Compound; Symmetry; System; Method; Remark; Highest-frequency Γ mode without LO–TO splitting [cm-1]; observed
wurtzite AlP; P63mc; -; PBEsol; without LO-TO splitting; 434; -
MgIn3; Pm-3m; -; PBEsol; without LO-TO splitting; 165; -
CaF2; Fm-3m; +1% [001] uniaxial strain, lateral dimensions fixed; PBE; without LO-TO splitting; 306; unstrained CaF2 (fluorite, Fm-3m): highest zone-centre phonon = 320 cm⁻¹ (Raman spectroscopy)
LaAgO2; R-3m; -; PBEsol; without LO-TO splitting; 578; -